Calculated properties

Q: What does GGA-PBE give for tetragonal ordered Cd0.5Zn0.5S (P-4m2) (-4.5% strain along the [100] axis, no transverse cell relaxation)?
A: The energy difference ΔE with respect to the unstrained lattice is 16.02 meV atom⁻¹ and the stress along the uniaxial loading direction (positive for tension) is -4.774 GPa.

Experimentally, CuAl0.5Ga0.5O2 (alloy, R-3m) has a band gap of 2.84 eV (optical absorption).
Task: estimate the GGA-PBEsol result for Cu2GaAlO4 (P2/m).
Answer: calculated VBM–CBM gap 1.44 eV

Q: What does r2SCAN+D4 give for rhombohedral ordered LiCl0.5I0.5 (R-3m)?
A: The calculated VBM–CBM gap is 4.10 eV.

Q: What does EAM (force field) give for monoclinic Cu7Ni (C2/m) (biaxial ε∥ = +1.2%, (001) plane)?
A: The cell volume per atom is 12.0 A^3/atom.

Task: estimate the GGA-PBE result for cubic CoFe7 (Im-3m) (biaxial ε∥ = +2.4%, (001) plane).
Answer: N(E) within ~0.2 eV of EF 0.826 states/eV per atom, spin polarization P close to the Fermi level 30.71 % and largest local magnetic moment (spin contribution) 2.443 μB

Task: estimate the GGA-PBE result for Ta2NbN3 (Pmc21) (+1% biaxial strain in the (100) plane).
Answer: a 2.910 Å, lattice parameter b 9.153 Å, length of lattice vector c 5.287 Å, density 11.72 g/cm^3, average nearest-neighbor distance 2.099 Å and shortest center-to-vertex distance in the N coordination polyhedron 2.048 Å

Q: What does SevenNet-0 (machine-learned potential) give for orthorhombic Sn4ZnMgO10 (Amm2)?
A: The Hill shear modulus is 48.34 GPa, the Young's modulus E in the Hill approximation is 129.3 GPa, the Poisson's ratio from the Hill-averaged bulk and shear moduli is 0.338, the longitudinal sound velocity vl (polycrystalline) is 5.974 km s⁻¹, the polycrystalline shear wave velocity is 2.956 km s⁻¹ and the θD^el is 413.9 K.

Q: What does HSE06@PBE give for an atomically thin sheet of ordered Cd0.25Zn0.75O?
A: The calculated VBM–CBM gap is 2.61 eV.

Q: What does GGA-PBE give for orthorhombic NiPdGeSi (Pmn2_1) ((001) in-plane biaxial strain of -3%, no out-of-plane cell relaxation)?
A: The N(E) within ~0.2 eV of EF is 0.262 states/eV per atom.

Experimentally, MnCuO2 (C2/m) at ambient pressure has a volume of 11.38 Å³/atom (diffraction).
Q: What does GGA-PBE give for triclinic MnCuO2 (P-1) (3 GPa)?
A: The cell volume per atom is 11.5 A^3/atom.

Q: What does HSE give for hexagonal PtNa2 (P6_3/mmc) (biaxial ε∥ = +1.5%, (10-10) plane) (remark: doubtful: the step to a band edge, which was taken from another method's bands, may not hold here)?
A: The calculated VBM–CBM gap is 0.00 eV.

Task: estimate the rVV10 result for rhombohedral TiCdSnTe4 (R3m).
Answer: N(E) within ~0.2 eV of EF 0.503 states/eV per atom, spin polarization P close to the Fermi level 58.36 % and largest local magnetic moment (spin contribution) 0.413 μB

Task: estimate the GGA-PBE result for tetragonal NbLaO4 (applied [110]–[001] shear of +4.5%) (remark: doubtful).
Answer: electron effective mass 2.96 m_0

Q: What does optB88-vdW give for CuYOS (R3m)?
A: The calculated lowest direct bandgap is 1.110 eV.

Q: What does GGA-PBEsol give for monoclinic Rb12IClBr10 (C2/m) (1.5 GPa)?
A: The calculated VBM–CBM gap is 3.99 eV.

Task: estimate the GGA-PBE result for trigonal ordered Mg0.5Zn0.5O (P3m1) (-3% [0001] uniaxial strain).
Answer: minimum optical phonon frequency ω_min at the Γ point (imaginary modes negative) 134.7 cm⁻¹ and mean electronic dielectric constant ε∞ 3.776

Task: estimate the r2SCAN+D3(BJ) result for orthorhombic B2NP (Amm2) (1 GPa).
Answer: electron effective mass 0.44 m_0

Task: estimate the SevenNet-l3i5 (machine-learned potential) result for tetragonal FeMnSr2O6 (P4/mmm).
Answer: minimum optical phonon frequency ω_min at the Γ point (imaginary modes negative) 72.02 cm⁻¹

Task: estimate the r2SCAN+rVV10 result for tetragonal Ti2CSe2 (I4/mmm).
Answer: cell volume per atom 19.4 A^3/atom

Q: What does PBE+D3 give for In2SbBr (P-6m2) (at 1.5 GPa)?
A: The N(E) within ~0.2 eV of EF is 0.329 states/eV per atom.

Q: What does GGA-PBEsol give for trigonal CuCrSeTe (P3m1) (+0.8% [0001] uniaxial strain)?
A: The a is 3.867 Å, the length of lattice vector c is 5.781 Å, the density is 7.143 g/cm^3, the average nearest-neighbor distance is 2.630 Å, the shortest center-to-vertex distance in the Te coordination polyhedron is 2.708 Å and the longest Te bond length in the first coordination shell is 2.710 Å.

Task: estimate the MACE-MPA-0+D3(BJ) (machine-learned potential) result for rhombohedral TiBaO3.
Answer: energy relative to the P4mm phase -2.35 meV atom⁻¹

Task: estimate the HSE06@PBE result for monoclinic GeSi2O6 (C2) (-2.4% strain along the [001] axis, no transverse cell relaxation).
Answer: calculated lowest direct bandgap 6.729 eV

Q: What does EAM (force field) give for cubic Ta (Fm-3m)?
A: The E − E_bcc is 134.1 meV atom⁻¹.